{"formula": "trigonal Ca7Mg4PtO12", "sg": "P3m1", "xc": "PBE0", "calculated band-gap energy [eV]": 3.56}
{"formula": "pilsenite (Bi4Te3)", "xc": "hybrid DFT (HSE06)", "calculated band-gap energy [eV]": 0.00}
{"formula": "tri-alpha-PbO2-type ZnTa2O6", "xc": "hybrid DFT (HSE06)", "calculated band-gap energy [eV]": 4.69, "measured": "band gap 4.36 eV"}
{"formula": "hexagonal YNi6Si4", "sg": "P-6m2", "xc": "DFT (r2SCAN)", "calculated band-gap energy [eV]": 0.00}
{"formula": "BaHgSnS4", "sg": "Ama2", "xc": "hybrid DFT (HSE06)", "calculated band-gap energy [eV]": 2.92, "measured": "band gap 2.77 eV (powder)"}
{"formula": "tetragonal AuIn5Se8", "sg": "P-42m", "xc": "r2SCANh", "calculated band-gap energy [eV]": 0.95}
{"formula": "monoclinic Cu2MgSiSe2S2", "sg": "C2", "xc": "hybrid DFT (HSE06)", "calculated band-gap energy [eV]": 2.48}
{"formula": "K2AgAs", "sg": "Cmcm", "xc": "r2SCANh", "calculated band-gap energy [eV]": 1.94}
{"formula": "tetragonal Ba4SrO5", "sg": "I4/m", "xc": "DFT (r2SCAN)", "calculated band-gap energy [eV]": 2.53}
{"formula": "AgSc6S4", "sg": "Cmcm", "xc": "hybrid DFT (HSE06)", "calculated band-gap energy [eV]": 0.00}
{"formula": "monoclinic Ga4TiO8", "sg": "C2/m", "xc": "hybrid DFT (HSE06)", "calculated band-gap energy [eV]": 4.26}
{"formula": "tetragonal Zr2Nb2Pt", "sg": "I4/mmm", "xc": "r2SCAN+rVV10", "calculated band-gap energy [eV]": 0.00}
{"formula": "monoclinic SrTi2O5", "sg": "C2", "xc": "DD-r2SCANH with spin-orbit coupling", "calculated band-gap energy [eV]": 4.23}
{"formula": "orthorhombic DyAlO3", "sg": "Pnma", "xc": "DFT (r2SCAN)", "remark": "4f levels left out", "calculated band-gap energy [eV]": 6.39}
{"formula": "monoclinic CaInO2Cl", "sg": "C2/m", "xc": "DD-r2SCANH with spin-orbit coupling", "calculated band-gap energy [eV]": 5.90}
{"formula": "chalcopyrite CuGaTe2", "sg": "I-42d", "xc": "DD-r2SCANH with spin-orbit coupling", "calculated band-gap energy [eV]": 0.99, "measured": "band gap 1.18 eV (chalcopyrite)"}